Sr2SnSbP [Cm] / PET-OMat-S (machine-learned potential) / volume: 31.9 Å³ per atom
Y5SiTe5 [C2/m, No. 12] / MACE-MPA-0 (machine-learned potential) / volume: 31.3 Å³ per atom
La2YIn3Se6 [C2/m] / PET-OMAD-S (machine-learned potential) / volume: 29.1 Å³ per atom
zinc bismuth iodide (Zn3BiI3) [Pm, No. 6] / r²SCAN / volume: 35.6 Å³ per atom
barium titanium tin oxide (Ba2TiSnO6) [P4/mmm, No. 123] / HSE / volume: 13.3 Å³ per atom
intermetallic BaNiGa2 [Cmcm, No. 63] / PET-OMat-S (machine-learned potential) / volume: 22.5 Å³ per atom
intermetallic SrIr2CuGa4 [R-3m, No. 166] / PET-OMat-S (machine-learned potential) / volume: 18.4 Å³ per atom
samarium copper silicide (SmCuSi) [P63/mmc, No. 194] / GGA-PBEsol / volume: 19.6 Å³ per atom [expt.: volume = 19.39 Å³/atom (diffraction)]
Ca6SnGeO2 [Pmma] / HSE / volume: 21.8 Å³ per atom
Pb2Se3 [C2/m] / rev-vdW-DF2 / volume: 30.0 Å³ per atom
intermetallic PtAu4Ag [Cmc21, No. 36] / r²SCAN / volume: 17.1 Å³ per atom
strontium zirconium palladium telluride (SrZrPdTe3) [P21/m, No. 11] / r²SCAN / volume: 28.3 Å³ per atom
IrNi3GeSi3 [R3, No. 146] / SevenNet-l3i5 (machine-learned potential) / volume: 12.6 Å³ per atom
intermetallic CoAu2AgIn [P3m1, No. 156] / PET-OMat-S (machine-learned potential) / volume: 19.1 Å³ per atom
Sr2MgS3 [P-3m1] / r2SCAN+D3(BJ) / volume: 23.6 Å³ per atom
Sb4TeSe3Br4 [P3m1, No. 156] / rVV10 / volume: 31.5 Å³ per atom
intermetallic Co4CuPt3Ni6 [P1, No. 1] / GGA-PBEsol / volume: 11.6 Å³ per atom
intermetallic Fe4Ni5 [Immm, No. 71] / r²SCAN / volume: 11.2 Å³ per atom
Ba8Sr3CaN4Bi4 [I4/mmm, No. 139] / GAM / volume: 34.3 Å³ per atom
Ba2SrCaSe2S2 [P2/m, No. 10] / r²SCAN / volume: 30.8 Å³ per atom
intermetallic Ti6IrCu [Pm-3, No. 200] / MACE-MPA-0 (machine-learned potential) / volume: 15.4 Å³ per atom
calcium manganese antimonide (CaMnSb2) [P4/nmm, No. 129] / GGA-PBEsol (remark: not the ground state) / volume: 23.5 Å³ per atom
Sc4C2F3 [P-3m1] / rVV10 / volume: 13.2 Å³ per atom
intermetallic MgHf2Pt4Zn [R-3m, No. 166] / GGA-PBEsol / volume: 16.4 Å³ per atom
intermetallic Pt4Cu2InGa [I4/mmm, No. 139] / GGA-PBEsol / volume: 14.5 Å³ per atom
nickel copper telluride (NiCuTe4) [P2/m, No. 10] / r²SCAN / volume: 24.0 Å³ per atom
KAgC2 [P42/mmc] / HSE / volume: 26.3 Å³ per atom
Ba2SrCaTe4 [P2/m] / MACE-MPA-0 (machine-learned potential) / volume: 39.6 Å³ per atom
K4Bi3SbS4Se4 [Cm, No. 8] / GGA-PBEsol / volume: 27.9 Å³ per atom
hafnium antimonide (HfSb3) [Cmcm, No. 63] / DFT-LDA / volume: 23.8 Å³ per atom
Nb2CrFe3 [R-3m] / GGA-PBEsol / volume: 12.5 Å³ per atom
Cs3KTe2Cl8I4 [P-4m2, No. 115] / WC / volume: 35.7 Å³ per atom